First-principles data

DFT (PBEsol) gives Sc2GaN3 (P21/m) a calculated band gap of 0.7 eV.
DFT (PBEsol) predicts that FeN2 (iron dinitride) (Pnnm, #58) (in the RuN2 lattice) has a calculated band gap of 0.0 eV.
r2SCAN meta-GGA gives ScBiO4 (C2/c) a calculated band gap of 1.3 eV.
DFT (PBEsol) gives Co2ZrGe2 (I4/mmm, #139) (+1.6% (110) biaxial strain, out-of-plane dimension fixed) a calculated band gap of 0.0 eV.
DFT-LDA predicts that LaPdGaAl (R3m, #160) has a calculated band gap of 0.0 eV.
PBEsol+DMFT gives Cs3NbSeTe3 (R3m, #160) a calculated band gap of 1.6 eV.
DFT (PBEsol) predicts that Hg3Zn5S5Se3 (P3m1, #156) (ε_biax = -2.4% in the (0001) plane) has a calculated band gap of 0.0 eV.
HSE06 hybrid DFT gives Ca3BAsO3 (P63/mmc, #194) a calculated band gap of 3.1 eV.
HSE06 hybrid DFT gives AuAlO2 (Pna21) a calculated band gap of 2.1 eV.
HSE06 hybrid DFT gives B1 zirconium nitride (ε_biax = +1.5% in the (111) plane) a calculated band gap of 0.0 eV. When unstrained ZrN (NaCl type, Fm-3m) is measured, the band gap is 0 eV (a metal, no gap).
CAM-B3LYP+SOC predicts that Y2Sc2AlN5 (R3m, #160) (+2% uniaxial strain parallel to [1-100]) has a calculated band gap of 4.0 eV.
HSE03 predicts that NaNbS2 (P-6m2, #187) has a calculated band gap of 0.8 eV.
HSE06 hybrid DFT predicts that Li2HgSiSSe3 (Cm, #8) has a calculated band gap of 2.2 eV.
WC gives SrCaNBr (R-3m) a calculated band gap of 2.1 eV.
HSE06 hybrid DFT predicts that Ag2Sc2S3Se (C2, #5) has a calculated band gap of 2.7 eV.
OFR2 gives delafossite silver indium oxide a calculated band gap of 0.3 eV. In experiments on it, the optical gap is 1.9 eV (optical onset).